Within HSE12, As(Bi) in Bi2Se3O10 [C2/c, monoclinic] (substituted fraction x = 1/4) is found to have a computed largest Eg near the Fermi energy of 5.633 eV and a computed ε(lowest unoccupied) − ε(highest occupied) of 5.633 eV.
The (100) surface of Pd8GaTe2 [P-1] (8.1 Å film) was studied in r²SCAN, where its mean NN distance equals 2.565 Å, its vertical distance between the film's topmost and bottommost nuclei equals 7.050 Å and its closest atom–atom distance equals 2.452 Å.
the YMoN3(110) surface [P21/m, monoclinic] (slab thickness = 6.0 Å) was studied in PBEsol, where its ionization potential (IP) equals 5.52 eV.
Within PET-OMat-S+D3(BJ) (machine-learned potential), Be(Mg) in MgCdZn2Se4 [Pmm2, orthorhombic] (substituted fraction x = 1/4) is found to have a ΔE_sub of 1.11 eV.
Cd4S3Te [Cm] was studied in LDA (remark: doubtful: the gap is so narrow that the bands may be inverted), where its conduction-band effective mass equals 0.07 m_e.
Within r2SCAN+D3(BJ), Sr2YS3 [P-3m1, trigonal] is found to have an E_f of -2.49 eV atom⁻¹.
BaMg2AgZn [I4mm, tetragonal] was studied in optB88-vdW, where its near-Fermi-level density of states (DOS, window half-width ≈ 0.4 eV) equals 0.670 states/eV per atom.
Within r²SCAN, a (100) surface slab of BaZnAl3 (~13 Å thick, outermost Zn replaced by Cd) is found to have an electron work function of 3.59 eV.
A neutral Ge-on-P antisite in Fr2GeP2 [Ibam] (30-atom cell, from the pure elements) was studied in GAM (remark: doubtful: it includes the strain energy of another functional's geometry), where its energy of formation equals 1.17 eV.
Y3Sc2InN6 [Cmmm, orthorhombic] was studied in HSE06, where its E_f equals -1.49 eV atom⁻¹.
Within MS-PBEl, the CdSnAsSb(11-20) surface [R3m, rhombohedral] (slab thickness = 4.4 Å) is found to have an ionization potential (IP) of 4.96 eV.
A (001) surface slab of Mn2Zn5 (approximately 10 Å in thickness, {11-23}-oriented in the parent hexagonal frame, iron in place of the outermost manganese) was studied in HSE06, where its net magnetization equals 1.02 Bohr magnetons per atom.
Within PBEsol, RbAlS2 [Ama2, orthorhombic] is found to have an atomic volume of 31.0 Å³ per atom.
Hf4Ti4C5 [R3m] was studied in PBEsol, where its E_f equals -0.79 eV atom⁻¹.
BaCaZn2Ga2 [P-3m1, trigonal] was studied in r²SCAN, where its near-Fermi-level density of states (DOS, window half-width ≈ 0.4 eV) equals 0.448 states/eV per atom.
LiLuTe2 [R-3m, rhombohedral] was studied in HSE06, where its computed min. direct gap equals 3.175 eV.
In the lab, NbSn2 (Fddd) shows a volume of 22.19 Å³/atom (diffraction). Within r²SCAN, NbSn2 [I4/mmm, tetragonal] is found to have an atomic volume of 20.7 Å³ per atom.
CaAgF4 [I41/a] was studied in rev-vdW-DF2 (remark: doubtful: it includes the strain energy of another functional's geometry), where its E_f equals -2.56 eV atom⁻¹.
Within HSE06, the Pd4AgO8(110) surface [C2/m, monoclinic] (slab thickness = 5.2 Å) is found to have a near-Fermi-level density of states (DOS, window half-width ≈ 0.2 eV) of 0.332 states/eV per atom.
Within r²SCAN, Mg(Cu) in YCuSnS3 [Ama2, orthorhombic] (substituted fraction x = 1/6) is found to have a ΔE_sub of -0.34 eV.
Within PBEsol, Cr4Co3IrC2 [Cm, monoclinic] is found to have a near-Fermi-level density of states (DOS, window half-width ≈ 0.4 eV) of 1.118 states/eV per atom and a spin polarization near EF of -5.97 %.
Cu(Pt) (q = 0) in PtCuPS2 [Cmc21, orthorhombic] (pure-element reservoirs, 30-atom supercell) was studied in HSE06 (remark: doubtful: it includes the strain energy of another functional's geometry), where its energy of formation equals 3.22 eV.
Within SG4, a (10-10) surface slab of Ti6SnSb2 (thickness ≈ 12 Å, indices referred to the ordered cell) is found to have a near-Fermi-level density of states (DOS, window half-width ≈ 0.2 eV) of 1.250 states/eV per atom.
Within r2SCAN+D3(BJ), V(Zr) (q = 0) (next to 6 Se) in Zr3Se2Te4 [P-3m1, trigonal] (cell size N_atoms = 36) is found to have a near-Fermi-level density of states (DOS, window half-width ≈ 0.4 eV) of 0.394 states/eV per atom.